Task: estimate the DFT (r2SCAN) result for YSc4O (#63).
Answer: computed band gap 0.0 eV

Task: estimate the an optimally tuned hybrid with spin-orbit coupling result for Cu2MgSiSe4 (#31).
Answer: computed band gap 2.4 eV

Q: What does GW (G0W0@r2SCAN) give for MgSiAsP (#24) (start: r²SCAN)?
A: The computed band gap is 2.2 eV.

Q: What does hybrid DFT (HSE06) give for TaMo2O6 (#136)?
A: The computed band gap is 1.1 eV.

Task: estimate the DFT (r2SCAN) result for α-PrB3O6 (remark: 4f levels left out).
Answer: computed band gap 6.2 eV

Task: estimate the DD-r2SCANH with spin-orbit coupling result for MgCdZn2Te4 (I-42m).
Answer: computed band gap 2.3 eV

Q: What does hybrid DFT (HSE06) give for LiMgNbO4 (#95)?
A: The computed band gap is 5.5 eV.

Q: What does hybrid DFT (HSE06) give for HgAl2Te4 (I-4)?
A: The computed band gap is 1.9 eV.

Q: What does hybrid DFT (HSE06) give for TlScS2 (#194)?
A: The computed band gap is 1.4 eV.
In the lab, it shows a band gap of 1.51 eV (optical).

Task: estimate the hybrid DFT (HSE06) result for NaSbS2 (C2/m).
Answer: computed band gap 0.9 eV
In the lab, NaSbS2 (monoclinic, C2/c) shows a band gap of 1.73 eV (powder, 300 K, UV-Vis diffuse reflectance).

Task: estimate the G0W0 with spin-orbit coupling result for Ag2CdSiSe3S (#8).
Answer: computed band gap 1.7 eV

Q: What does r2SCAN+U give for ZnFeTi(PO4)3 (#161)?
A: The computed band gap is 3.0 eV.

Task: estimate the hybrid DFT (HSE06) result for HgGa2Se2 (R-3m).
Answer: computed band gap 1.7 eV

Task: estimate the r2SCAN+rVV10 result for Hf2Si (I4/mcm).
Answer: computed band gap 0.0 eV

Q: What does r2SCAN+rVV10 give for Ca5In2Bi6 (#55)?
A: The computed band gap is 0.0 eV.

Q: What does DFT (r2SCAN) give for LaGd7Ga8O24 (#8)?
A: The computed band gap is 4.5 eV.

Task: estimate the DD-RSH-CAM result for Sc3Al5O12 (#230).
Answer: computed band gap 7.7 eV

Task: estimate the hybrid DFT (HSE06) result for Cu2C3S3 (P-1).
Answer: computed band gap 0.0 eV

Q: What does hybrid DFT (HSE06) give for Be2Pb2SbP3 (#5)?
A: The computed band gap is 0.0 eV.

Q: What does DFT (r2SCAN) give for RuPt15Si8 (F-43m)?
A: The computed band gap is 0.0 eV.

Task: estimate the hybrid DFT (HSE06) result for cryolite-type Na3ScCl6.
Answer: computed band gap 5.6 eV

Task: estimate the DD-r2SCANH with spin-orbit coupling result for Sr2GaO3Br (#129).
Answer: computed band gap 5.4 eV

Task: estimate the DFT (r2SCAN) result for Sc2Rh3Sn (#164).
Answer: computed band gap 0.0 eV

Q: What does DD-RSH-CAM with spin-orbit coupling give for Zn2SiO4 (Pbca)?
A: The computed band gap is 6.7 eV.
As measured, Zn2SiO4 (willemite, R-3) has a band gap of 5.4 eV.

Q: What does PBE0 give for Ba3La8SbF32 (#1)?
A: The computed band gap is 3.2 eV.

Q: What does hybrid DFT (HSE06) give for Mg3ZnSe4 (#31)?
A: The computed band gap is 3.4 eV.

Task: estimate the HSE06 with spin-orbit coupling result for BaSnTeO6 (#149).
Answer: computed band gap 4.6 eV

Q: What does DFT-PBEsol give for Fe2Co3Ga (#164)?
A: The computed band gap is 0.0 eV.

Task: estimate the hybrid DFT (HSE06) result for Sc24Al40O95Te (#1).
Answer: computed band gap 3.7 eV

Task: estimate the G0W0 with spin-orbit coupling result for Pb3TiO6 (#12).
Answer: computed band gap 2.2 eV

Q: What does hybrid DFT (HSE06) give for Ti2GeN (#194)?
A: The computed band gap is 0.0 eV.

Q: What does DFT (r2SCAN) give for Ag24NiP23S24 (Cm)?
A: The computed band gap is 0.1 eV.